Simulation summary

DFT-r2SCAN gives RbCdYBr6 (space group #149) a calculated VBM–CBM gap of 3.94 eV.

PET-OMAD-S (machine-learned potential) predicts that ZrSn2CuN (space group #123) has a V/N of 18.7 Å3/atom.

In experiments on In3PAs2 (alloy, F-43m), the band gap is 0.7 eV (0 K, transmission edge and photoluminescence). DFT-HSE06 gives In3PAs2 (space group #186) a calculated VBM–CBM gap of 0.69 eV.

DFT-r2SCAN gives NbCo3S4 (space group #215) (remark: not the ground state; doubtful: the cells may be in different spin or electronic states, so their differences needn't come from the stated change) a V/N of 19.3 Å3/atom.

PBEsol+DMFT gives titanium diselenide (space group #166) a largest long-lived d-shell local moment in the paramagnetic state of 0.000 μB, a max. d-shell μ_inst of 1.466 μB and a mass enhancement factor of 1.101.

Experiment gives TaGe2 (P6222) a volume of 15.79 Å³/atom (diffraction). MACE-MPA-0 (machine-learned potential) predicts that C40 tantalum digermanide has a V/N of 16.2 Å3/atom.

GW (G0W0@PBEsol) gives YAuTe2 (space group #166) a calculated VBM–CBM gap of 1.53 eV.

PET-MAD-S 1.6 (machine-learned potential) predicts that ScRhAgAu (space group Pmmm) has a lowest q = 0 optical phonon frequency ν_opt (minus sign if imaginary) of 101.3 cm-1.

PBEsol+DMFT gives MoAl (space group #51) a largest long-lived d-shell local moment in the paramagnetic state of 0.123 μB, a max. d-shell μ_inst of 1.743 μB and a mass enhancement factor of 1.111.

DFT-HSE06 gives Ba2SrIn2As4 (space group #12) a calculated VBM–CBM gap of 0.79 eV.

DFT-PBEsol gives Ti2TaNi (space group P4/mmm) (remark: doubtful: it relaxed to a cell whose proportions differ from the given one's by over 8%) an elastic stiffness c13 of 161.6 GPa, an elastic stiffness c33 of 158.6 GPa, an elastic stiffness c44 of 81.49 GPa, a Hill-averaged Poisson ratio of 0.397, an aggregate compressional wave velocity V_P of 4.782 km/s and a S-wave velocity of the polycrystalline material of 1.973 km/s.

DFT-HSE06 gives YTiInAl (space group #99) (remark: not the ground state) a net spin moment of 0.26 μB/atom.

r²SCAN+D3(BJ) predicts that AlSiS3 (space group P-31m) has a hole eff. mass (directional harmonic avg.) of 1.323 mₑ.

DFT (LDA) gives Y3OsZn2 (space group #123) a calculated VBM–CBM gap of 0.00 eV.

PET-MAD-S 1.6 (machine-learned potential) predicts that Ta7Pt (space group #139) (under uniaxial strain of -1% in the [100] direction) (remark: without LO-TO splitting) has an ω_max(Γ) of 169 cm-1.

HSE12s predicts that FeRhCoSi (space group #216) (under uniaxial strain of -1% in the [001] direction) has a net spin moment of 1.50 μB/atom.